DFT results

Q: What does PET-OMat-S (machine-learned potential) give for monoclinic WO3 [P21/c] (+1.5% equibiaxial strain in (001)) (remark: doubtful)?
A: The strain energy per atom is 8.124 meV/atom and the avg. in-plane stress (+ = tension) is 5.421 GPa.

Task: estimate the PBE+D3(BJ) result for Sb2STe2 [R3m] (+1% biaxial strain parallel to (0001), zero out-of-plane strain) (remark: without LO-TO splitting).
Answer: maximum zone-center phonon frequency (no LO-TO splitting) 205 cm^-1

Task: estimate the r2SCAN meta-GGA result for MgAl3B8 [Fmmm].
Answer: formation energy from the elements -0.11 eV atom⁻¹

Task: estimate the r2SCAN meta-GGA result for Ca2ZrTaO6 [P4/mmm].
Answer: average DOS within approximately ±0.2 eV of the Fermi level 0.193 states/eV per atom

Q: What does DFT (PBEsol) give for Na5Cl3Br2 [Immm]?
A: The mass density is 2.689 g cm⁻³, the average nearest-neighbor distance is 2.820 Å, the unit-cell edge length a is 4.041 Å, the lattice parameter b is 5.743 Å, the unit-cell edge length c is 20.28 Å and the average Na-site bond length (6 nearest neighbors) is 2.866 Å.

Task: estimate the AM05 result for Zr3Mn3Bi2 [R32] (spins alternating (0001) planes) (remark: doubtful: it includes the strain energy of another functional's geometry).
Answer: energy relative to the FM-initialized state 8.65 meV per Mn atom

Q: What does TASK give for Cd3ZnTe4 [P-43m]?
A: The computed bandgap is 2.12 eV.

Q: What does PET-OMAD-S (machine-learned potential) give for TaNbCN [P3m1]?
A: The average volume per atom is 13.4 Å^3/atom.

Task: estimate the HSE06 hybrid DFT result for α-MnTe (+0.8% equibiaxial strain in (0001)).
Answer: total magnetic moment per atom 0.00 μB per atom

Q: What does DFT-LDA give for α-GeSe [Pnma] (-1.5% uniaxial strain along [001])?
A: The strain energy per atom is 0.423 meV/atom and the uniaxial stress σ (positive in tension) is -0.344 GPa.

Q: What does MACE-MPA-0 (machine-learned potential) give for ZrW2TiSi4 [Pm] (remark: doubtful: it relaxed to a cell whose proportions differ from the given one's by over 8%)?
A: The formation energy from the elements is -0.39 eV atom⁻¹.

Q: What does PBE+D3(BJ) give for Ti2S3Se [P3m1] (-2.4% equibiaxial strain in (0001))?
A: The average volume per atom is 18.5 Å^3/atom.

Q: What does PET-OMat-S (machine-learned potential) give for zinc-blende GaN [F-43m] (at 4.5 GPa) (remark: without LO-TO splitting)?
A: The maximum zone-center phonon frequency (no LO-TO splitting) is 533 cm^-1.
Measurements on GaN (F-43m) at ambient pressure find a highest zone-centre phonon of 552 cm⁻¹.

Q: What does rev-vdW-DF2 give for Ga2AlB3N6 [P3m1]?
A: The average volume per atom is 10.0 Å^3/atom.

Task: estimate the DFT (PBE) result for ZrSiO4 [F-43m].
Answer: mass density 2.135 g cm⁻³ and average nearest-neighbor distance 1.689 Å
Measurements on ZrSiO4 (zircon, I41/amd) find a density of 4.669 g/cm³ (298 K, X-ray diffraction).

Q: What does PBE+U give for Mn4TiSnO8 [I-4m2]?
A: The formation energy from the elements is -2.34 eV atom⁻¹.

Task: estimate the TPSS result for Mo2BC [I-4m2] (+2% equibiaxial strain in (001)).
Answer: computed bandgap 0.00 eV
Experiment gives unstrained Mo2BC (Cmcm) a band gap of 0 eV (a metal, no gap).

Q: What does SevenNet-0 (machine-learned potential) give for SnTiO2S [P4/mmm]?
A: The bulk modulus K is 116 GPa.

Q: What does DFT (PBEsol) give for Ga4AsSb3 [Amm2] (remark: without LO-TO splitting)?
A: The maximum zone-center phonon frequency (no LO-TO splitting) is 232 cm^-1.

Task: estimate the GW (G0W0 from PBE) result for zinc-blende AlSb (+2.4% equibiaxial strain in (111)).
Answer: computed bandgap 1.34 eV
In experiments on unstrained AlSb (F-43m), the band gap is 1.6 eV.

Task: estimate the PBE0+D3(BJ)-ATM result for Mg4GeSiO8 [F-43m].
Answer: computed bandgap 6.68 eV

Q: What does DFT (PBEsol) give for ScInZr2N4 [Cmmm]?
A: The formation energy from the elements is -1.38 eV atom⁻¹.

Q: What does DFT (PBEsol) give for ZrS2 [P42/nmc]?
A: The computed bandgap is 0.70 eV.
When ZrS2 (P-3m1) is measured, the band gap is 1.68 eV (n-type).

Q: What does PET-OMat-S (machine-learned potential) give for PbHfO2S [P4/mmm] (at 9 GPa)?
A: The wavenumber of the lowest-lying optical phonon at the Brillouin zone centre (negative if imaginary) is -182.0 cm^-1.

Q: What does MACE-MPA-0 (machine-learned potential) give for HfZr2Ta5Si4 [Cmm2]?
A: The average volume per atom is 17.2 Å^3/atom.

Task: estimate the CHGNet 0.3.0 (machine-learned potential) result for TaNbO4 [Cmmm] (remark: without LO-TO splitting).
Answer: maximum zone-center phonon frequency (no LO-TO splitting) 474 cm^-1

Task: estimate the DFT (PBE) result for Sc2VS4Cl2 [I4/mmm].
Answer: formation energy from the elements -1.34 eV atom⁻¹

Q: What does r2SCAN meta-GGA give for Hg5Sn [R32] (remark: doubtful: it relaxed to a cell whose proportions differ from the given one's by over 8%)?
A: The average volume per atom is 26.0 Å^3/atom.

Task: estimate the DFT (PBE) result for Al4P2AsSb [Cm].
Answer: bulk modulus K 68 GPa

Task: estimate the DFT (PBEsol) result for Hg2AsCl [R3m] (remark: doubtful: it includes the strain energy of another functional's geometry).
Answer: formation energy from the elements -0.16 eV atom⁻¹

Q: What does PET-OMAD-S+D3(BJ) (machine-learned potential) give for Ga2AlAs2Sb [Cm] (uniaxially strained by -2.25% along [001], zero transverse strain)?
A: The strain energy per atom is 3.596 meV/atom and the uniaxial stress σ (positive in tension) is -2.173 GPa.

Q: What does r2SCAN meta-GGA give for TaLiS2 [P63/mmc]?
A: The formation energy from the elements is -1.20 eV atom⁻¹.